Computed values

We ran PBEsol+D3 on orthorhombic Al<sub>3</sub>P<sub>2</sub>As (Imm2, No. 44) and found that its lowest optical phonon at the zone centre (negative if imaginary) is 103.1 cm⁻¹.
We ran PET-OMat-S+D3(BJ) (machine-learned potential) on trigonal In<sub>3</sub>GaSe<sub>4</sub> (indium gallium selenide) (P3m1, No. 156) and found that its lowest optical phonon at the zone centre (negative if imaginary) is 17.55 cm⁻¹.
When monoclinic HfRu<sub>2</sub>NbO<sub>8</sub> (hafnium ruthenium niobium oxide) (P2/m, No. 10) is calculated with SevenNet-l3i5 (machine-learned potential), the lowest optical phonon at the zone centre (negative if imaginary) is 10.07 cm⁻¹.
We ran DFT-PBEsol on rhombohedral GaAlSb<sub>2</sub> (gallium aluminum antimonide) (R3m, No. 160) (-2.25% [0001] uniaxial strain) and found that its lowest optical phonon at the zone centre (negative if imaginary) is 40.47 cm⁻¹.
When CaCu5-type SrCu<sub>5</sub> ((0001) in-plane biaxial strain of -1%) is calculated with DFT-PBEsol, the lowest optical phonon at the zone centre (negative if imaginary) is 83.64 cm⁻¹.
When monoclinic Pd<sub>3</sub>Co<sub>5</sub>Si<sub>8</sub> (palladium cobalt silicide) (Cm, No. 8) is calculated with MACE-MPA-0 (machine-learned potential), the lowest optical phonon at the zone centre (negative if imaginary) is 58.48 cm⁻¹.
When trigonal TiNb<sub>2</sub>N<sub>3</sub> (titanium niobium nitride) (P-3m1, No. 164) is calculated with MACE-MPA-0 (machine-learned potential), the lowest optical phonon at the zone centre (negative if imaginary) is 88.78 cm⁻¹.
When rhombohedral LaYAl<sub>2</sub>O<sub>6</sub> (lanthanum yttrium aluminum oxide) (R32, No. 155) is calculated with LAK, the lowest optical phonon at the zone centre (negative if imaginary) is -69.96 cm⁻¹.
We ran DFT-PBEsol on orthorhombic PbSi<sub>3</sub>C<sub>4</sub> (Pmm2, No. 25) (fixed SnSi<sub>3</sub>C<sub>4</sub> cell) and found that its lowest optical phonon at the zone centre (negative if imaginary) is 133.1 cm⁻¹.
We ran MACE-MPA-0 (machine-learned potential) on cubic BaF<sub>2</sub> ((110) in-plane biaxial strain of -1%) and found that its lowest optical phonon at the zone centre (negative if imaginary) is 162.0 cm⁻¹.
When Cd4S3Se (Pmm2) (-0.8% biaxial strain in the (001) plane) is calculated with Stillinger-Weber (force field), the lowest optical phonon at the zone centre (negative if imaginary) is 86.28 cm⁻¹.
We ran rev-vdW-DF2 on β-SnSe ((010) in-plane biaxial strain of -0.8%) and found that its lowest optical phonon at the zone centre (negative if imaginary) is -34.94 cm⁻¹.
When trigonal AlB<sub>3</sub>N<sub>3</sub>As (P3m1, No. 156) is calculated with GFN1-xTB (tight binding), the lowest optical phonon at the zone centre (negative if imaginary) is 12.11 cm⁻¹.
When YPtSb (F-43m) (-1% biaxial strain in the (001) plane) is calculated with DFT-PBEsol, the lowest optical phonon at the zone centre (negative if imaginary) is 134.1 cm⁻¹.
When cubic Bi<sub>3</sub>AlN<sub>4</sub> (bismuth aluminum nitride) (P-43m, No. 215) is calculated with revPBE, the lowest optical phonon at the zone centre (negative if imaginary) is -38.36 cm⁻¹.
When rhombohedral In<sub>2</sub>CTe (R3m, No. 160) is calculated with DFT-PBE, the lowest optical phonon at the zone centre (negative if imaginary) is 55.54 cm⁻¹.
When dhcp Al (P6<sub>3</sub>/mmc, No. 194) is calculated with DFT-PBEsol, the lowest optical phonon at the zone centre (negative if imaginary) is 82.04 cm⁻¹.
We ran PET-OMAD-S (machine-learned potential) on Cd2Zn2S3Se (P3m1) and found that its lowest optical phonon at the zone centre (negative if imaginary) is 29.32 cm⁻¹.
We ran PET-OMat-S (machine-learned potential) on K2TiMoO6 (P4/mmm, no. 123) and found that its lowest optical phonon at the zone centre (negative if imaginary) is -321.2 cm⁻¹.
We ran PET-OMat-S (machine-learned potential) on monoclinic HfNb<sub>5</sub>C<sub>5</sub> (hafnium niobium carbide) (Cm, No. 8) and found that its lowest optical phonon at the zone centre (negative if imaginary) is 159.5 cm⁻¹.
When rhombohedral GaAlN<sub>2</sub> (gallium aluminum nitride) (R3m, No. 160) (at 0.5 GPa) is calculated with DFT-PBE, the lowest optical phonon at the zone centre (negative if imaginary) is 176.7 cm⁻¹, the mean electronic relative permittivity is 5.215, the long-wavelength refractive index (mean over directions) is 2.284 and the birefringence (extraordinary less ordinary index) is -0.002. Measurements on Al0.5Ga0.5N (alloy, P63mc) find an electronic permittivity of 4.4 (film, in the basal plane, infrared ellipsometry).
We ran DFT-PBE on a two-dimensional crystal of AuHO<sub>2</sub> and found that its lowest optical phonon at the zone centre (negative if imaginary) is 229.6 cm⁻¹.
When tetragonal Th<sub>2</sub>GaH<sub>4</sub> (thorium gallium hydride) (I4/mcm, No. 140) is calculated with MACE-MPA-0 (machine-learned potential), the lowest optical phonon at the zone centre (negative if imaginary) is -40.31 cm⁻¹.
We ran MACE-MPA-0 (machine-learned potential) on trigonal LaSc<sub>2</sub>N<sub>3</sub> (lanthanum scandium nitride) (P-3m1, No. 164) and found that its lowest optical phonon at the zone centre (negative if imaginary) is 95.28 cm⁻¹.